Computed values

According to HSE06, V2Ta3 in #166 has a C33 of 295.0 GPa, a C44 of 61.13 GPa, a Poisson's ratio (Voigt–Reuss–Hill average) of 0.375, a polycrystalline longitudinal elastic wave velocity vl of 4.537 km/s, a speed of sound (shear waves, polycrystal) of 2.028 km/s and an elastic-constant Debye temperature TD of 269.1 K.

At the mBEEF level, Zn2SiO4 in #121 shows a mean atomic volume of 12.6 Å³ per atom. In the lab, Zn2SiO4 (R-3) shows a volume of 12.52 Å³/atom (diffraction).

According to r²SCAN+rVV10, TiSnTe4 in #156 (biaxial ε∥ = +0.75%, (0001) plane) has a lowest zone-center optical phonon frequency (negative if imaginary) of 17.38 1/cm.

At the PBEsol level, ordered In0.25Al0.75P0.5Sb0.5 in #5 (remark: doubtful) shows a static dielectric constant ε0 of 13.4.

At the TASK level, ordered Mg0.25Zn0.75Se in #215 shows an electron effective mass m* of 0.19 m_0.

At the vdW-DF-cx level, LiYCl4 in #12 (remark: without LO-TO splitting) shows an ω_max(Γ) of 334 1/cm.

According to MACE-MPA-0 (machine-learned potential), TaTi5Rh2 in P-4m2 has a formation energy per atom of -0.41 eV atom⁻¹.

According to optB88-vdW, V2WSi6 in C222 has a near-Fermi-level density of states (DOS, window half-width ≈ 0.2 eV) of 0.463 states/eV per atom.

At the HISS level, Zr3Ge3Ta2C2 in Fmmm (remark: doubtful: the cell and its end members may not have kept one structure) shows a mixing energy relative to Zr3TaC and Ge3TaC in the Pm-3m structure of -134.8 meV per atom.

According to PET-OMat-S (machine-learned potential), K2ScCl5 in #123 has a C11 of 22.51 GPa, a C12 of 2.91 GPa, a C13 of 3.59 GPa, a C33 of 54.96 GPa and a C44 of -3.32 GPa.

At the r²SCAN level, BaNiRhGe2 in #119 shows a mean atomic volume of 20.9 Å³ per atom.

According to r²SCAN, dreyerite (BiVO4) has a formation energy per atom of -2.15 eV atom⁻¹.

According to MACE-MPA-0 (machine-learned potential), Cu2AuAsSe4 in I-42m has a mean atomic volume of 23.5 Å³ per atom.

At the BEEF-vdW level, delta-TaNO shows a calculated Eg of 1.67 eV. In the lab, TaNO (P21/c) shows a band gap of 2.5 eV (approximate value).

According to r²SCAN+D3(BJ)-ATM, 3R-NbS2 in R3m (+1.5% shear strain between [11-20] and [0001]) has a near-Fermi-level density of states (DOS, window half-width ≈ 0.2 eV) of 0.925 states/eV per atom, an average electron speed at the Fermi level of 2.166 10⁵ m/s, a strain energy of 0.127 meV per atom and a τ of 0.140 GPa.

According to r²SCAN, CrHfAs2 in P-3m1 (-2% biaxial strain in the (0001) plane) has a calculated Eg of 0.00 eV.

According to MACE-MPA-0 (machine-learned potential), CuCdAlS3 in #8 has a shear modulus (VRH average) of 23.65 GPa, an isotropic Young's modulus in the Voigt–Reuss–Hill (VRH) scheme of 63.08 GPa, a Poisson's ratio (Voigt–Reuss–Hill average) of 0.334, a polycrystalline longitudinal elastic wave velocity vl of 4.912 km/s, a speed of sound (shear waves, polycrystal) of 2.453 km/s and an elastic-constant Debye temperature TD of 296.7 K.

According to r²SCAN, ordered In0.4Al0.6Sb in #160 (remark: without LO-TO splitting) has an ω_max(Γ) of 324 1/cm.

According to MS2, CuTiSn in P63mc has a near-Fermi-level density of states (DOS, window half-width ≈ 0.2 eV) of 0.523 states/eV per atom.

According to HSE06, Rb2NaInBr4 in #10 has a calculated Eg^dir of 3.792 eV.

According to r²SCAN+SOC, SrZrCu2 in P4/mmm has a mean atomic volume of 21.2 Å³ per atom.

At the r²SCAN level, AgPtPd2 in P4/mmm (remark: doubtful) shows a near-Fermi-level density of states (DOS, window half-width ≈ 0.2 eV) of 0.958 states/eV per atom and an average electron speed at the Fermi level of 3.470 10⁵ m/s.

According to HSE06, CuAsS in #164 (lattice fixed to that of CuAsSe) has a calculated Eg of 0.00 eV.

According to PBEsol, TaVGe2Si2 in Amm2 (remark: without LO-TO splitting) has an ω_max(Γ) of 331 1/cm.